DFT results

According to DFT-r2SCAN, YAgSTe (space group Pmm2) has a crystallographic density Dx of 5.713 g/cc, an average nearest-neighbor distance of 2.670 Å, a cell parameter a of 4.426 Å, a unit cell dimension b of 5.156 Å, a c lattice constant of 4.540 Å and an average distance from the Y site to its 2 nearest neighbors of 2.622 Å.
At the GW (G0W0 from PBEsol) level, ordered Ga₀.₅Al₀.₅P₀.₂₅As₀.₇₅ (space group P4̄m2) shows a computed bandgap of 1.66 eV.
According to r2SCAN+rVV10, MnFeAl2Sn2 (space group P-4m2) (-3.6% biaxial strain in the (001) plane, other dimensions held) has a total magnetic moment per atom of 0.58 μ_B/atom.
At the DFT-PBE level, Co₂Li (space group P6₃/mmc) (ferromagnetic) shows a total magnetic moment per atom of 1.03 μ_B/atom.
At the DFT (LDA) level, rutile hafnia (-3% (001) biaxial strain) shows a minimum optical phonon frequency ω_min at the Γ point (imaginary modes negative) of -43.91 cm⁻¹.
According to DFT-PBE, ZrVCSn (space group Pmm2) has a formation energy per atom of 0.58 eV per atom.
At the r2SCAN+rVV10 level, rhombohedral TaBiBa₂O₆ (+2% (0001) biaxial strain) shows a computed bandgap of 2.79 eV. Experiment gives TaBiBa2O6 (R-3) a band gap of 3.2 eV (film, 40 nm, optical absorption).
According to DFT-PBE, Zn₂LaBaGe₂ (space group P6̄m2) has a V/N of 25.8 Å^3/atom.
At the DFT-PBE level, germanium-I shows a computed bandgap of 0.00 eV.
According to DFT-r2SCAN, Ni₄Fe₃ (space group C2/m) (-3% (100) biaxial strain) has a total magnetic moment per atom of 1.60 μ_B/atom.
According to DFT (LDA), SnSi₂Ge₃ (space group Imm2) (-3% axial strain along [010] at fixed cross-section) (remark: doubtful: the gap is so narrow that the bands may be crossed or inverted) has a computed bandgap of 0.09 eV.
At the DFT-r2SCAN level, MgRh6P4 (space group P-6m2) (remark: doubtful: it includes the strain energy of another functional's geometry) shows a formation energy per atom of -0.79 eV per atom.
According to PET-OMAD-S (machine-learned potential), ordered Sn₀.₅Ge₀.₅ (space group Pmma) (+0.75% shear deformation between [100] and [010]) has a strain energy Es of 0.095 meV/atom and a stress in shear of 0.133 GPa.
At the SevenNet-0 (machine-learned potential) level, kesterite Cu2ZnSnSe4 (space group I-4) (+3% biaxial strain in the (100) plane, other dimensions held) shows a strain energy Es of 14.07 meV/atom and a half-trace of the in-plane stress tensor (compression negative) of 2.940 GPa.
At the DFT-PBEsol level, Co₅RuZrGe₆ (space group Cmm2) (-3% (010) biaxial strain) shows a cell parameter a of 4.831 Å, a unit cell dimension b of 9.122 Å, a c lattice constant of 7.493 Å, a crystallographic density Dx of 9.281 g/cc, an average nearest-neighbor distance of 2.369 Å and a shortest Zr–X distance (X in the first shell) of 2.557 Å.
At the PET-OMAD-S (machine-learned potential) level, Ti₂WNbO₈ (space group P2/m) shows a minimum optical phonon frequency ω_min at the Γ point (imaginary modes negative) of 89.34 cm⁻¹.